| Crystal | Space group | Case | Functional | Remark | Result | lab value |
|---|---|---|---|---|---|---|
| ordered Mg0.5Cd0.25Zn0.25Te0.5Se0.5 | Pmm2 | - | PET-MAD-S 1.6 (machine-learned potential) | - | cell volume per atom 29.2 A^3/atom | - |
| Y2AgAu | Fm-3m | - | DFT (LDA) | - | theoretical E_gap 0.00 eV | - |
| Mg2LaHgP3 | P63/mmc | uniaxially strained by -1.2% along [11-20] | DFT (r2SCAN) | without LO-TO splitting | highest optical phonon frequency at Γ 370 cm^-1 | - |
| Ca2TeI2 | R-3m | - | r2SCAN+rVV10 | - | theoretical smallest valence-to-conduction band gap at the same k-point 3.667 eV | - |
| AgRhS2 | R3m | - | hybrid DFT (HSE06) | - | cell volume per atom 18.1 A^3/atom | - |
| Ba2Sr2AsSbBr2 | P2/m | - | DFT-PBEsol | without LO-TO splitting | highest optical phonon frequency at Γ 143 cm^-1 | - |
| SiO2 | C2221 | +1.2% shear strain between [100] and [010] | DFT-PBEsol | without LO-TO splitting | highest optical phonon frequency at Γ 1233 cm^-1 | unstrained SiO2 (P42/mnm): highest zone-centre phonon = 966.2 cm⁻¹ (Raman) |
| ordered MgZn0.25Cd0.75In | P-43m | - | DFT (r2SCAN) | - | softest optical mode frequency at q = 0 (negative if unstable) 59.94 cm^-1 | - |
| TaRuCu | I4mm | - | DFT (r2SCAN) | - | phonon resistivity ρ_ph perpendicular to c at T = 300 K 25.27 μΩ cm; c-axis ρ_e-ph at 300 K 22.26 μΩ cm; λ 0.110; electron mean free path at 300 K 30.88 nm | - |
| AlB3N4 | P-43m | - | DFT (r2SCAN) | - | softest optical mode frequency at q = 0 (negative if unstable) 473.0 cm^-1; lattice thermal conductivity at 300 K, averaged over x, y and z 132.6 W/mK; isotropic average of the lattice thermal conductivity tensor at 300 K in the absence of isotopic disorder 140.3 W/mK | - |
| Cu2CdSiS2Se2 | C2 | - | DFT-PBEsol | - | elastic Debye temperature θ_D 290.0 K | - |
| ordered CdSe0.5Te0.5 | I-42d | - | RS-DDH | - | theoretical smallest valence-to-conduction band gap at the same k-point 1.410 eV | - |
| NbVP | P-62m | - | DFT-PBEsol | - | theoretical E_gap 0.00 eV | - |
| CsH2I | Pmmn | biaxial ε_∥ = +1.6%, (001) plane | MS2 | - | cell volume per atom 32.3 A^3/atom | - |
| SbGa3N2As2 | P3m1 | - | hybrid DFT (HSE06) | - | electronic DOS in a window of about ±0.2 eV centered on the Fermi energy 0.194 states/eV per atom | - |
| CuNbAl2 | P4/mmm | - | DFT-PBEsol | - | enthalpy of formation -0.35 eV per atom | - |
| Ca2LaGaN | P4/mmm | - | MS0 | - | enthalpy of formation -0.72 eV per atom | - |
| A15 V3Pt | - | - | CHGNet 0.3.0 (machine-learned potential) | - | cell volume per atom 14.0 A^3/atom | volume = 13.89 Å³/atom (diffraction) |
| Hf2ZrTiN4 | Pmm2 | - | PBEsol+DMFT | - | maximum dynamically screened moment of a d shell in the paramagnetic state 0.161 μ_B; maximum instantaneous local moment of a d shell 1.466 μ_B; effective mass enhancement 1.123 | - |
| LiZr3 | Cmcm | - | PET-MAD-S 1.6 (machine-learned potential) | - | enthalpy of formation 0.17 eV per atom | - |
| In2Al5Sb4As3 | R3m | at 2 GPa | hybrid DFT (HSE06) | - | softest optical mode frequency at q = 0 (negative if unstable) 28.18 cm^-1 | - |
| ordered Mg0.5Cd0.25Zn0.25O | P-4m2 | - | DFT (r2SCAN) | - | unit-cell parameter a 3.307 Å; length of lattice vector c 9.373 Å; theoretical density 4.705 g/cm^3; mean NN distance 2.002 Å; shortest center-to-vertex distance in the O coordination polyhedron 1.973 Å; longest O–neighbour distance in the first coordination sphere 2.187 Å | - |
| Fe4Al3Ge | Im-3m | - | hybrid DFT (HSE06) | - | electronic DOS in a window of about ±0.4 eV centered on the Fermi energy 0.200 states/eV per atom; spin polarization near E_F -33.93 %; maximum spin magnetic moment on a single atom 0.801 μ_B | - |
| ordered Ba0.5Sr0.5ZrO3 | Imm2 | - | DFT-PBEsol | - | electron effective mass 0.66 m_0 | - |